BaAg2Hg2S4 (space group P-1) was studied in r²SCAN+rVV10, where its density equals 6.79 g/cm³ and its cohesive energy equals 3.16 eV/atom.
In experiments on AgFeO2 (R-3m), the optical gap is 1.82 eV (3-layer polytype, powder, diffuse reflectance). Within PBEsol+DMFT at 600 K, paramagnetic, 3R-AgFeO2 is found to have a largest instantaneous local moment along one axis by DMFT of 4.75 μB, a paramagnet's largest lasting local moment along one axis by DMFT of 4.7 μB and a gap of the paramagnet by DMFT of 2.1 eV.
Within r²SCAN+U, Li3Cu3Mn2O10 (space group C2/m) is found to have a formation energy of -1.5 eV/atom.
KPdCrF6 (space group F-43m) was studied in r²SCAN+U, where its volume equals 15 Å³/atom.
ordered K2HgI1.5Br2.5 (space group P1) was studied in HSE, where its calculated least direct gap equals 3.23 eV.
RbNa2I3 (space group P-3m1) was studied in GGA-PBE, where its volume equals 40 Å³/atom.
Within r²SCAN+rVV10, Rb3Sb7 (space group R3c) is found to have a magnetic moment of 0.0 μB/atom.
SiHF3 (space group Cmc21) was studied in r²SCAN+rVV10, where its density equals 2.13 g/cm³, its energy above competing phases equals 4 meV/atom and its cohesive energy equals 4.51 eV/atom.
Within r²SCAN, Ca3Pb (space group Pm-3m) is found to have a volume of 32 Å³/atom.
ordered Ba0.5Sr0.5CO3 (space group R-3c) was studied in r²SCAN, where its formation energy equals -2.4 eV/atom.
BeB7 (space group C2/m) was studied in r²SCAN+rVV10, where its volume equals 7 Å³/atom.
CuMgN (space group I4/mmm) was studied in HSE, where its magnetic moment equals 0.0 μB/atom.